Simulation summary

(010)-oriented ordered In0.25Al0.75As surface (Pmn2_1, No. 31) by r2SCAN+rVV10 => ionization energy 5.5 eV
(100)-oriented Cs2(NO3)Br surface (Pnma, No. 62) by r2SCAN+rVV10 => surface energy 0.2 J/m2
Pa2PbC (P-3m1) by DFT-r2SCAN => shear modulus 36 GPa, Young's modulus 96 GPa
cubic PdS2 by DFT-r2SCAN => formation energy -0.3 eV/atom; vs expt.: PdS2 (Pbca): formation enthalpy -81 kJ/mol, or -0.28 eV/atom (298 K, thermochemical tables)
La4Al3O10 (I4/mmm, No. 139) by DFT-r2SCAN => formation energy -3.5 eV/atom
Ba2ZrNbO6 (Fm-3m, No. 225) by r2SCAN, from the Fermi surface => mean plasma frequency 3.42 eV
Ba3Sn2O5S2 (I4/mmm) by a fit to the RPA's screening (on r2SCAN's bands) => inverse range of the screening 1.35 Å⁻¹
LiVO3 (Pbcn) by a symmetry test for piezoelectricity => largest coupling of a longitudinal thickness vibration 0.0 %, largest longitudinal piezoelectric strain coefficient 0.0 pC/N, size of the longitudinal piezoelectric coefficient d along c 0.0 pC/N, largest longitudinal piezoelectric stress coefficient 0.00 C/m², largest transverse coefficient e31,f of a clamped film 0.00 C/m², largest longitudinal piezoelectric voltage coefficient 0.0 mV m/N
Li6TaTe3SeI3 (R3) by DFT-r2SCAN => volume 31 Å³/atom
MgTe (P6_3/mmc, No. 194) by DFT-HSE06 => calculated least direct gap 2.17 eV; vs expt.: MgTe (F-43m): band gap 3.5 eV (quoted in the Experimental column of Table 1)
(001)-oriented Sr3GeN2 surface (P4/mbm, No. 127) by DFT-r2SCAN => work function 2.1 eV
RbBaBi (Pnma, No. 62), temperature: 300 by Boltzmann equation in PET-MAD, on a structure that the potential relaxed and DFT didn't => share of the lattice thermal conductivity that is tunnelling between modes at 300 K by the Boltzmann equation in a learned potential 9.52 %, share of the heat-carrying phonons' scattering that is by four-phonon collisions at 300 K by the Boltzmann equation in a learned potential 10.2 %, free path beyond which half of the heat is carried at 300 K by the Boltzmann equation in a learned potential 12.8 nm, lattice thermal conductivity along a at 300 K by the Boltzmann equation in a learned potential 0.56 W/(m K), lattice thermal conductivity along b at 300 K by the Boltzmann equation in a learned potential 0.80 W/(m K), lattice thermal conductivity along c at 300 K by the Boltzmann equation in a learned potential 0.75 W/(m K)
Ba4PbBi2SnO12 (R3) by DFT-r2SCAN => width of the clear window above the lowest plasmon 0.35 eV, width of the hyperbolic range of photon energy 0.00 eV, chroma C* 3, lightness L* 43, redness a* 3, yellowness b* -1
LaPd4Au7Hg (Imm2, No. 44) by DFT-r2SCAN => calculated band gap 0.0 eV
chalcopyrite ZnSiSb2, gap: own, wavelength: 589, thickness: 500 by r2SCAN with independent particles and r2SCANh's gap, where absorption reaches 1 per μm (remark: by direct transitions alone, 0.32 eV above the indirect gap) => photon energy at which absorption reaches 1 per μm 1.57 eV
Ba3TaNb5Si4O26 (Cm, No. 8) by Meep, on r2SCAN with the gap of HSE06 => wire-grid extinction ratio at 193 nm 47.5 dB, wire-grid transmittance at 193 nm 28 %
Co6Al5Si (Cmmm, No. 65) by DFT-r2SCAN => net magnetic moment 0.0 μB/atom
Ta5C4S2 (R-3m, No. 166) by r2SCAN+D4 => net magnetic moment 0.0 μB/atom
ScTi4N5 (C2/m, No. 12) by anisotropic Eliashberg theory in r2SCAN => superconducting temperature by anisotropic Eliashberg theory in r2SCAN, with any correction for spin-orbit coupling 6.3 K
Mg3VS4 (R-3m, No. 166) by r2SCAN+rVV10 => largest atomic moment 2.39 μB, magnetisation 0.00 T, lead of parallel spins over the best other order -105 meV per magnetic atom
GaAlTeO6 (P-42_1m, No. 113) by DFT-HSE06 => volume 10 Å³/atom
calcite-type AlBO3 (R-3c), temperature: 300 by DFT-r2SCAN => lattice thermal conductivity in its best direction at 300 K by the Boltzmann equation in r2SCAN 45.19 W/(m K), mean lattice thermal conductivity with one isotope of each element at 300 K by the Boltzmann equation in r2SCAN 44.93 W/(m K), share of the heat-carrying phonons' scattering that is by four-phonon collisions at 300 K by the Boltzmann equation in r2SCAN 3.4 %, free path beyond which half of the heat is carried at 300 K by the Boltzmann equation in r2SCAN 36.5 nm, lattice thermal conductivity along a at 300 K by the Boltzmann equation in r2SCAN 45.19 W/(m K), lattice thermal conductivity along b at 300 K by the Boltzmann equation in r2SCAN 45.19 W/(m K)
(210)-oriented LiNiAl2 surface (Fm-3m, No. 225), non-spin-polarized by DFT-r2SCAN => work function 3.4 eV
BiCuSe2 (Pnma, No. 62), temperature: 600, bands: hse06, carriers: electrons, doping: 19 by AMSET without the carriers' screening of phonons (r2SCAN's bands fitted to HSE06's, with spin-orbit coupling) => Seebeck coefficient with 10¹⁹ electrons per cm³ at 600 K by AMSET -458 μV/K, peak power factor with electrons at 600 K by AMSET 31.0 μW/(cm K²), peak power factor with electrons at 600 K by AMSET along the best axis 64.0 μW/(cm K²), ratio of the best axis's peak power factor with electrons at 600 K by AMSET to the worst axis's at that doping 13.2, peak figure of merit with electrons at 600 K for an assumed lattice 0.84